Crystal, Case, Theory, Volume per atom [A^3/atom], lab value
hexagonal close-packed zinc, initially HCP, r²SCAN+D3(BJ), 14, volume = 15.21 Å³/atom (diffraction)